DFT results

We ran PBE on orthorhombic Al2As2InP in Imm2, orthorhombic (on the lattice of GaAl2PAs2) (remark: without LO-TO splitting) and found that its ω_max(Γ) is 458 1/cm. We ran PBE on trigonal intermetallic WRu2 in P-3m1, trigonal (remark: without LO-TO splitting) and found that its ω_max(Γ) is 208 1/cm. When wurtzite CdS in P63mc (+4.5% shear strain between [11-20] and [0001]) is calculated with LDA (remark: without LO-TO splitting), the ω_max(Γ) is 306 1/cm. In the lab, CdS (F-43m) shows a highest zone-centre phonon of 246 cm⁻¹ (film, 4.1 nm, 100 K, in situ resonant Raman). When LaYGa2O6 in R32 is calculated with PBE (remark: without LO-TO splitting), the ω_max(Γ) is 665 1/cm. When tetragonal intermetallic PtPd3CuAl3 in P4mm, tetragonal is calculated with PET-OMat-S (machine-learned potential) (remark: without LO-TO splitting), the ω_max(Γ) is 308 1/cm. When cubic GeSi in Fm-3m, cubic (on the lattice of SiSn) is calculated with PBEsol (remark: without LO-TO splitting), the ω_max(Γ) is 86 1/cm. As measured, Si0.5Ge0.5 (diamond-type random alloy, Fd-3m) has a highest zone-centre phonon of 490 cm⁻¹ (film, 300 K, Raman scattering). We ran MACE-MPA-0 (machine-learned potential) on orthorhombic intermetallic Ca4Mg7Zn in Amm2, orthorhombic (remark: without LO-TO splitting) and found that its ω_max(Γ) is 259 1/cm. We ran PBE on tetragonal NbP (niobium phosphide) in I41md, tetragonal (remark: without LO-TO splitting) and found that its ω_max(Γ) is 380 1/cm. In the lab, it shows a highest zone-centre phonon of 389.2 cm⁻¹ (non-centrosymmetric body-centred tetragonal (NbAs type), single crystal, 300 K, polarized micro-Raman). When MnPt in Pm-3m is calculated with SevenNet-l3i5 (machine-learned potential) (remark: not the ground state; without LO-TO splitting), the ω_max(Γ) is 192 1/cm. When tetragonal W3MoO12 (tungsten molybdenum oxide) in P4, tetragonal is calculated with PET-OMAD-S (machine-learned potential) (remark: without LO-TO splitting), the ω_max(Γ) is 1039 1/cm. We ran PBE on tetragonal GeSb2Se4 in I-4m2, tetragonal (remark: without LO-TO splitting) and found that its ω_max(Γ) is 128 1/cm. When MnPd in Pm-3m is calculated with LDA (remark: not the ground state; without LO-TO splitting), the ω_max(Γ) is 216 1/cm. We ran SevenNet-0 (machine-learned potential) on rhombohedral Li2O6PTa in R-3, rhombohedral (remark: without LO-TO splitting) and found that its ω_max(Γ) is 950 1/cm. When CaBaHf2O6 in P4/mmm is calculated with SevenNet-l3i5+D3(BJ) (machine-learned potential) (remark: without LO-TO splitting), the ω_max(Γ) is 801 1/cm. When trigonal GaAlSb2 (gallium aluminum antimonide) in P3m1, trigonal (-4.5% biaxial strain in the (11-20) plane, other dimensions held) is calculated with PBE (remark: without LO-TO splitting), the ω_max(Γ) is 347 1/cm. We ran AM05 on CuPt-ordered AsGa2P (+2% biaxial strain in the (0001) plane) (remark: without LO-TO splitting) and found that its ω_max(Γ) is 347 1/cm. We ran PBE on tetragonal HfO3Sr (remark: without LO-TO splitting) and found that its ω_max(Γ) is 794 1/cm. When CaAgOF in P4/nmm is calculated with SevenNet-0 (machine-learned potential) (remark: without LO-TO splitting), the ω_max(Γ) is 429 1/cm. We ran PBEsol on orthorhombic W2MoSi6 (tungsten molybdenum silicide) in C222, orthorhombic (-1.5% uniaxial strain along [001], other dimensions held) (remark: without LO-TO splitting) and found that its ω_max(Γ) is 443 1/cm. When CdI2-type HfSe2 is calculated with PBE+D3(BJ) (remark: without LO-TO splitting), the ω_max(Γ) is 219 1/cm. We ran vdW-DF2 on α-Sn in Fd-3m, cubic (remark: without LO-TO splitting) and found that its ω_max(Γ) is 146 1/cm. As measured, Sn (diamond cubic (alpha-Sn), Fd-3m) has a highest zone-centre phonon of 198 cm⁻¹ (film, 300 K, Raman spectroscopy). We ran SevenNet-l3i5 (machine-learned potential) on tetragonal Cs3NbO8 (cesium niobium oxide) in I-42m, tetragonal (remark: without LO-TO splitting) and found that its ω_max(Γ) is 928 1/cm. In the lab, Cs3NbO8 (I-42m) shows a highest zone-centre phonon of 835 cm⁻¹ (powder, room-temperature Raman). We ran r²SCAN+D3(BJ) on cubic Se3TeZn4 in P-43m, cubic (remark: without LO-TO splitting) and found that its ω_max(Γ) is 207 1/cm. When monoclinic B3GaN3P in Cm, monoclinic is calculated with MACE-MPA-0+D3(BJ) (machine-learned potential) (remark: without LO-TO splitting), the ω_max(Γ) is 1050 1/cm. We ran PBEsol on alpha-B in R-3m (-2.4% biaxial strain in the (10-10) plane, other dimensions held) (remark: without LO-TO splitting) and found that its ω_max(Γ) is 1261 1/cm. When trigonal intermetallic Al2Co in P-3m1, trigonal is calculated with RPBE (remark: without LO-TO splitting), the ω_max(Γ) is 382 1/cm. When GaP in P63mc (on the lattice of GaAs) is calculated with PBE (remark: without LO-TO splitting), the ω_max(Γ) is 300 1/cm. In experiments on unstrained GaP (zinc blende, F-43m), the highest zone-centre phonon is 367 cm⁻¹ (Raman spectroscopy). When trigonal S3Te5W4 in P3m1, trigonal is calculated with rVV10 (remark: without LO-TO splitting), the ω_max(Γ) is 367 1/cm. We ran PET-OMAD-S (machine-learned potential) on tetragonal intermetallic TaGa3 in I4/mmm, tetragonal (remark: without LO-TO splitting) and found that its ω_max(Γ) is 218 1/cm. When tetragonal CaPd2As2 (calcium palladium arsenide) in I4/mmm, tetragonal is calculated with PBEsol (remark: without LO-TO splitting), the ω_max(Γ) is 249 1/cm. When trigonal Mg2ZnO3 (magnesium zinc oxide) in P-3m1, trigonal (-1% uniaxial strain along [0001]) is calculated with PET-OMAD-S (machine-learned potential) (remark: without LO-TO splitting), the ω_max(Γ) is 613 1/cm. We ran LDA on rhombohedral PbHgTe2 (lead mercury telluride) in R-3m, rhombohedral (remark: without LO-TO splitting) and found that its ω_max(Γ) is 122 1/cm.